Calculated properties

Within r2SCAN meta-GGA, Al on the Sn site (site 4 of 4) in Sn₄S₇Te [No. 156] (25% Al doping) is found to have a N(E) within ~0.4 eV of E_F of 0.282 states/eV per atom.

the CsCl-type HfOs(110) surface (9.1 Å thin film) was studied in GGA-PBE, where its N(E) within ~0.2 eV of E_F equals 0.626 states/eV per atom.

the ScGaN₂(11-20) surface [No. 166] (9.3 Å thin film) was studied in DFT-LDA, where its mean nearest-neighbour distance equals 2.019 Å, its extent of the slab's atomic coordinates along the surface normal equals 7.737 Å and its shortest interatomic distance equals 1.977 Å.

Within GGA-PBE, Si₃GeC₄ [No. 215] is found to have a cell volume per atom of 10.9 Å^3/atom.

Cu on the Ni site (next to 2 Fe and 10 Ni) in Ni₃Fe [No. 65] (8.33% Cu doping) was studied in GGA-PBEsol, where its N(E) within ~0.4 eV of E_F equals 1.054 states/eV per atom, its DOS spin polarization near E_F equals -57.47 %, its M_tot per cell equals 17.05 μ_B and its largest single-site spin moment (m_max) equals 2.622 μ_B.

Cd₂SSe [No. 8] was studied in PBE+D3(BJ) (remark: doubtful: it includes the strain energy of another functional's geometry), where its ΔE_f equals -0.62 eV per atom.

the Cd₂SnO₄(010) surface [No. 55] (5.0 Å thin film) was studied in GGA-PBEsol, where its IP equals 5.71 eV.

Within GGA-PBEsol, TaNbAs₂P₂ [No. 8] is found to have a N(E) within ~0.4 eV of E_F of 0.133 states/eV per atom and an energy of mixing ΔE_mix (reference states: NbAsP and TaAsP, both in space group Cm) of -1.969 meV per atom.

Within PET-MAD-S 1.6+D3(BJ) (machine-learned potential), a sheet of Zr3Cl2F4 is found to have a max. Γ phonon freq. (computed cell) of 478.3 1/cm.

As measured, undoped BN (hexagonal, P63/mmc) has a band gap of 5.8 eV (direct). Within PBE+D3, neutral interstitial H in w-BN [No. 186] (supercell of 36 atoms) is found to have a calculated largest energy gap near the Fermi level of 3.088 eV and a calculated energy separation between the highest filled and lowest empty states of 1.230 eV.

Neutral Ga on the Al site (site 1 of 3) in Zn₂GaAl₃O₈ [No. 1] (28-atom cell, chemical potentials of the pure elements) was studied in GGA-PBEsol, where its E_form equals 2.58 eV.

Neutral interstitial H in NbO [No. 221] (supercell of 24 atoms) was studied in GGA-PBE, where its N(E) within ~0.4 eV of E_F equals 0.381 states/eV per atom.

In the lab, undoped LiBaF3 (Pm-3m) shows an optical gap of 10.08 eV (single crystal, VUV absorption edge). A neutral Li interstitial in LiBaF3 [Pm-3m] (40-atom cell) was studied in DFT-LDA, where its calculated largest energy gap near the Fermi level equals 6.564 eV and its calculated energy separation between the highest filled and lowest empty states equals 0.000 eV.

Measurements on ScAlO3 (Pnma) find a volume of 9.30 Å³/atom (293 K, diffraction). Within MACE-MPA-0+D3(BJ) (machine-learned potential), ScAlO₃ [No. 12] is found to have a cell volume per atom of 11.3 Å^3/atom.

WTi₃C₄ [No. 12] was studied in GGA-PBEsol, where its lattice parameter a equals 5.263 Å, its lattice parameter b equals 3.040 Å, its c lattice constant equals 10.12 Å, its density equals 7.822 g/cm³, its mean nearest-neighbour distance equals 2.147 Å and its W–neighbour distance averaged over the 6 closest atoms equals 2.156 Å.

A nanosheet of HfSSe [No. 156] (5 monolayers) was studied in DFT-LDA (remark: doubtful), where its IP equals 5.70 eV.

A neutral Zr-site vacancy (site 2 of 4) in HfZr₄C₂N₃ [No. 8] (supercell of 30 atoms) was studied in GGA-PBE, where its N(E) within ~0.4 eV of E_F equals 0.213 states/eV per atom.

The (10-10) surface of AuCuSn2 [P-3m1] (14.9 Å film) was studied in PET-MAD-S 1.6 (machine-learned potential), where its E_surf equals 0.79 J m-2.

A nanosheet of GaS [No. 186] (2 monolayers) was studied in r2SCAN+rVV10, where its electron affinity equals 3.84 eV.

Within rev-vdW-DF2, a sheet of HfTiN2Cl2 [Pmm2] (1 layer) (remark: doubtful: it includes the strain energy of another functional's geometry) is found to have a ΔE_f of -1.86 eV per atom.

Within GGA-PBEsol, a neutral Al-site vacancy (next to 1 As, 2 P and 1 Sb) in Al₅PAs₃Sb [No. 1] (30-atom cell, chemical potentials of the pure elements) is found to have an E_form of 3.52 eV.

In the lab, YTaO4 (P2/c) shows an optical gap of 5.1 eV (at an unstated temperature, from absorption and luminescence, on a powder). Within r2SCAN meta-GGA, M'-YTaO4 [P2/c] is found to have a calculated energy gap of 4.56 eV.

BaPbZr₂O₆ [No. 38] was studied in DFT-LDA, where its calculated largest energy gap near the Fermi level equals 3.383 eV and its calculated energy separation between the highest filled and lowest empty states equals 3.383 eV.

the Li₂PtF₆(001) surface [No. 136] (4.6 Å thin film) was studied in DFT-LDA, where its IP equals 6.71 eV.

A sheet of ZrPt2Se2S4 was studied in r2SCAN meta-GGA, where its m_h* (harmonic average over directions) equals 2.243 m_0 and its enthalpy of mixing from the two-dimensional end members Zr₃Se₂S₄ and Pt₃Se₂S₄ of the same structure type equals 71.97 meV per atom.

Within GGA-PBEsol, P on the C site (site 4 of 6) in NbSi₅C₆ [No. 156] (1 in every 24 substituted) is found to have a substitutional energy of 1.42 eV.

Within GGA-PBEsol, the Zr₃Cd(111) surface [No. 221] (5.1 Å thin film) is found to have a N(E) within ~0.2 eV of E_F of 1.483 states/eV per atom.

Within GGA-PBEsol, Nb₆AlSn [No. 200] is found to have a N(E) within ~0.4 eV of E_F of 1.171 states/eV per atom and a max. Γ phonon freq. (computed cell) of 282.3 1/cm.

Within PBE+D3, Te2Se [C2] is found to have a cell volume per atom of 31.0 Å^3/atom.

A nanosheet of In₄Se₃S [No. 6] (2 monolayers) was studied in PBE+D3(BJ) (remark: doubtful), where its IP equals 5.67 eV.

The (11-20) surface of InAlPSb [R3m] (8.4 Å film) was studied in DFT-LDA (remark: doubtful: it includes the strain energy of another functional's geometry), where its E_surf equals 0.49 J m-2.

A sheet of CrRu2O6 was studied in DFT-LDA (remark: doubtful), where its net magnetic moment μ equals 0.06 μ_B/atom.